## rhombohedral Al6AsN5 (space group R32), at 4.5 GPa
LDA results
calculated Eg: 0.6 eV

## paraelectric LiNbO3 (space group R-3c), at 2.5 GPa
PET-OMat-S (machine-learned potential) results
atomic volume: 11 Å3/atom
expt.: LiNbO3 (R-3c) at ambient pressure: volume 10.29 Å³/atom (diffraction)

## cubic Br6Cs2Sn (space group Fm-3m)
LDA results
wavenumber of the lowest-lying optical phonon at the Brillouin zone centre (negative if imaginary): 41.74 cm^-1

## monoclinic PdSi4TiZr2 (space group Pm)
r2SCAN results
atomic volume: 16 Å3/atom

## AgBiCl4, 2D form
HSE06@PBE results
E_vac − E_VBM: 7.4 eV

## cubic O3SrTi (space group Pm-3m)
PET-OMAD-S (machine-learned potential) results
arithmetic mean of the Voigt and Reuss shear moduli: 112.2 GPa
VRH Young's modulus: 277.1 GPa
C11: 328.2 GPa
C12: 96.87 GPa
C44: 110.0 GPa
polycrystalline Poisson's ratio ν (Hill average): 0.234
expt.: shear modulus 117 GPa (perovskite, isotropic aggregate value), Young's modulus 285 GPa, C11 315.6 GPa (cubic, single crystal, 298 K), C12 102 GPa (cubic, single crystal, 298 K), C44 127 GPa (cubic), Poisson's ratio 0.236

## trigonal PtSTe (space group P3m1), at 1 GPa
LDA results
electronic DOS in a window of about ±0.2 eV centered on the Fermi energy: 0.275 states/eV per atom
⟨vF⟩: 4.720 10⁵ m/s

## trigonal AlB5In2N8 (space group P3m1), +2% equibiaxial strain in (0001), other strain components zero
PBE results
mean nearest-neighbor separation: 1.656 Å
distance from nitrogen to the closest atom in its first coordination shell: 1.485 Å
first-shell N bond distance (max.): 1.833 Å

## rhombohedral AlO4ScZn (space group R3m), (0001) biaxial strain, ε = -1.2%
PBEsol results
E_strained − E_unstrained: 3.084 meV per atom
average of the two in-plane principal stresses (tension taken as positive): -3.948 GPa

## orthorhombic CrKO3Sr (space group Cmce)
PBE+U results
a: 5.653 Å
lattice parameter b: 11.34 Å
c-axis lattice parameter: 12.59 Å

## orthorhombic AlB5P6 (space group Amm2), at 1 GPa
PBE+D3(BJ) results
calculated Eg: 0.0 eV

## trigonal MnO2Zn (space group P3m1), ferromagnetically ordered
PBE+U results
calculated Eg: 0.0 eV

## SnO, sheet, +4% uniaxial strain in its plane, at right angles to a shortest lattice vector, other dimensions held
WC results
EA: 3.0 eV

## beta-N4Si3
HSE06@PBE results
calculated Eg: 5.7 eV
expt.: N4Si3 (amorphous): band gap 4.8 eV (photoelectron spectroscopy)

## rhombohedral C2Mo3P (space group R32), (0001) biaxial strain, ε = +2%
revPBE results
electronic DOS in a window of about ±0.2 eV centered on the Fermi energy: 0.280 states/eV per atom

## trigonal As4C2Nb3Ta3 (space group P-3m1)
MACE-MPA-0 (machine-learned potential) results
atomic volume: 16 Å3/atom

## SnAl6 (space group C2/m)
PET-OMat-S (machine-learned potential) results
remark: without LO-TO splitting
highest optical phonon frequency at Γ: 324 cm^-1

## orthorhombic CuF4Mn (space group Cmmm)
PBEsol results
atomic volume: 12 Å3/atom

## trigonal AlGaInN3 (space group P3m1)
PET-MAD-S 1.6 (machine-learned potential) results
remark: without LO-TO splitting
highest optical phonon frequency at Γ: 792 cm^-1

## orthorhombic AlNbO6Pb2 (space group Pmm2)
HSE06 results
calculated Eg: 2.3 eV

## TiTaC2 (space group P2/m), +0.75% uniaxial strain along [001]
r2SCAN results
a: 5.383 Å
lattice parameter b: 3.113 Å
c-axis lattice parameter: 7.688 Å
ρ_calc: 9.778 g cm⁻³
mean nearest-neighbor separation: 2.180 Å
distance from titanium to the closest atom in its first coordination shell: 2.168 Å

## trigonal Se4SnZr (space group P-3m1)
PBE0 results
calculated smallest valence-to-conduction band gap at the same k-point: 2.386 eV

## cubic MnO8Zn6 (space group Fm-3m)
PET-OMat-S (machine-learned potential) results
longitudinal acoustic velocity (polycrystalline average): 6.088 km s⁻¹
transverse wave speed cT in a polycrystalline solid: 3.056 km s⁻¹
Debye temperature from elastic wave velocities: 463.0 K

## monoclinic C2Ge2Si3Sn (space group Cm), uniaxially strained by +1% along [100]
GFN1-xTB (tight binding) results
electronic DOS in a window of about ±0.2 eV centered on the Fermi energy: 0.049 states/eV per atom

## orthorhombic MnTe (space group Cmcm), uniaxially strained by -2.4% along [010]
rev-vdW-DF2 results
total magnetic moment per atom: 0.0 μB per atom

## rhombohedral Cl9In5 (space group R-3c), at 6 GPa
LDA results
direction-averaged hole mass mh (harmonic mean): 1.292 m₀

## ZrS2 (space group P-3m1), -1.5% biaxial strain in the (0001) plane
TASK results
calculated smallest valence-to-conduction band gap at the same k-point: 2.165 eV

## monoclinic HfSe3Te3Zr (space group Pm)
PBE+D3(BJ) results
average distance from the Te site to the atoms in its nearest-neighbour shell: 2.922 Å

## monoclinic Al6TaW (space group C2/m)
LDA results
electronic DOS in a window of about ±0.2 eV centered on the Fermi energy: 0.394 states/eV per atom

## rhombohedral GaSbTe3 (space group R3m)
LDA results
wavenumber of the lowest-lying optical phonon at the Brillouin zone centre (negative if imaginary): 43.03 cm^-1

## trigonal Cd2S3SeZn2 (space group P3m1), +3% equibiaxial strain in (0001), other strain components zero
PBEsol results
remark: without LO-TO splitting
highest optical phonon frequency at Γ: 312 cm^-1

## trigonal CaCd2P2 (space group P-3m1), +2% equibiaxial strain in (0001), other strain components zero
RPBE results
calculated smallest valence-to-conduction band gap at the same k-point: 0.928 eV
expt.: unstrained CaCd2P2 (P-3m1): band gap 1.58 eV (powder, photoluminescence)